DFT results

Crystal; Symmetry; Case; Functional; Remark; Result; experimental value
monoclinic Ti5SnN6; C2/m; -; DFT-LDA; doubtful: it includes the strain energy of another functional's geometry; enthalpy of formation -1.82 eV/atom; -
orthorhombic IrPtSi2; Pmn21; -; r2SCAN meta-GGA; -; N(E) within ~0.2 eV of EF 0.124 states/eV per atom; -
monoclinic InAl3N4; C2/m; -; GLLB-SC; -; average electron effective mass 0.30 m_e; -
InGaP2; P3m1; -; GW (G0W0@PBE); -; calculated direct band gap 1.275 eV; InGaP2 (alloy, F-43m): band gap = 1.9 eV (295 K)
EuBaHfTiO6; F-43m; -; DFT (PBE); -; cell volume per atom 13.5 Å³ per atom; -
AgCuCl2; R3m; -; GFN1-xTB (tight binding); -; average electron effective mass 0.69 m_e; -
SnBr4; P21/c; at 2 GPa; rev-vdW-DF2; -; calculated direct band gap 1.924 eV; -
orthorhombic ZrTaSi2; Pmmm; under 12 GPa pressure; DFT (PBE); -; N(E) within ~0.2 eV of EF 0.525 states/eV per atom; -
tetragonal Co10B4CTe; I422; (001) plane strained biaxially by -1%; DFT (PBE); -; out-of-plane strain ε⊥ for the (001) orientation 0.966 %; -
tetragonal SrCaAl2O6; P4/mmm; under 9 GPa pressure; DFT (PBE); -; "lattice parameter a 5.277 Å; c-axis lattice parameter 3.724 Å; crystal density 4.446 g/cm³; mean nearest-neighbour (NN) spacing 2.017 Å; minimum first-shell coordination distance d_min of Ca 2.616 Å; longest Ca–neighbour distance in the first coordination sphere 2.639 Å"; -
trigonal MgZnO2; P3m1; P3m1 configuration, 38% heteroatomic pairs; SevenNet-0 (machine-learned potential); -; enthalpy of formation -2.07 eV/atom; -
orthorhombic AgAuTe; Fddd; -; PBE+D3(BJ); -; enthalpy of formation 0.08 eV/atom; -